[HSE06 hybrid DFT] Ca2AlGaO5 (calcium aluminum gallium oxide) (Cm): formation energy = -2.77 eV/atom
[DFT (PBEsol)] AlInPAs (P3m1), under 2 GPa: volume = 23.5 Å³/atom
[DFT (PBEsol)] CaMg2Sb2 (calcium magnesium antimonide) (C2/m) (remark: doubtful): electron effective mass = 0.29 m_e
[DFT (PBEsol)] Sr-Cu-Ga compound SrCu3Ga (I4mm): formation energy = -0.11 eV/atom
[r2SCAN meta-GGA] Na3AsS4 (I-43m): volume = 21.7 Å³/atom
[r2SCAN meta-GGA] Ni-Ru compound NiRu (P4/mmm), using the NiPt cell parameters: mean Fermi velocity = 4.292 10⁵ m/s, spin polarisation near the Fermi level = 15.16 %
[PET-MAD-S 1.6 (machine-learned potential)] Ga4N3As (P3m1) (remark: without LO-TO splitting): highest zone-center phonon = 660 cm-1
[r2SCAN meta-GGA] Y2Se2Te (P-3m1): formation energy = -1.96 eV/atom
[PET-OMAD-S (machine-learned potential)] Al3P2As (Pmm2): elastic Debye temperature = 449.5 K
[DFT-LDA] BiNa2OF5 (I4mm): volume = 15.3 Å³/atom
[r2SCAN+SOC] In2GeS (R-3m): density of states within about 0.2 eV of the Fermi level = 0.387 states/eV per atom, mean Fermi velocity = 8.205 10⁵ m/s
[PBEsol+D3(BJ)] AgBO2 (I-42d): theoretical smallest direct gap = 1.513 eV
[DD-RSH-CAM] Na3Ca3P2Sb (P-62m): theoretical band gap = 1.45 eV
[r2SCAN+SOC] Sc2TeS (R3m), +2% biaxial strain parallel to (11-20) (remark: doubtful: the average over energy may be far from the value at the Fermi level itself, and can even change the other way): density of states within about 0.2 eV of the Fermi level = 0.222 states/eV per atom
[optB88-vdW] InGa2Al2As5 (indium gallium aluminum arsenide) (I-4m2), -1.5% axial strain in the [110] direction: theoretical band gap = 0.50 eV
[r2SCAN meta-GGA] Co-Ni-Sn compound Co2NiSn4 (R-3m), using the Co2AgSn4 cell parameters: theoretical band gap = 0.00 eV
[SevenNet-l3i5 (machine-learned potential)] CaMnF6 (calcium manganese fluoride) (R-3), -3% axial strain in the [0001] direction: volume = 16.5 Å³/atom
[DFT (PBEsol)] monoclinic Cu2SiS3 (Cc), +1.5% biaxial strain in the (001) plane (remark: doubtful): static dielectric constant = 11.1
[r2SCAN meta-GGA] VS (vanadium sulfide) (P-6m2): volume = 13.1 Å³/atom [expt.: VS (P63/mmc): volume = 14.21 Å³/atom (diffraction)]
[DFT-LDA] Fe2PdPt (I-4m2): density of states within about 0.4 eV of the Fermi level = 1.073 states/eV per atom, spin polarisation near the Fermi level = -57.04 %, largest spin moment on one atom = 2.822 μB
[HISS] Ba2LaRuO6 (R-3), +0.75% biaxial strain in the (0001) plane (remark: not the ground state): lowest optical phonon at the zone centre (negative if imaginary) = 57.43 cm⁻¹
[MACE-MPA-0 (machine-learned potential)] Ga5P3Se3 (Pmm2): shear modulus (Hill average) = 28.75 GPa, Young's modulus (Hill average) = 73.13 GPa, Poisson's ratio (Hill average) = 0.272, longitudinal speed of sound in a polycrystal = 4.550 km/s, transverse speed of sound in a polycrystal = 2.546 km/s, elastic Debye temperature = 296.3 K
[HSE06 hybrid DFT] Al2Ga2AsSb3 (Cm), using the Ga2Al2PSb3 cell parameters: theoretical band gap = 1.19 eV
[DFT-LDA] InYSbAsO8 (I-4m2): mean electronic relative permittivity = 4.145, long-wavelength refractive index (mean over directions) = 2.036, birefringence (extraordinary less ordinary index) = 0.149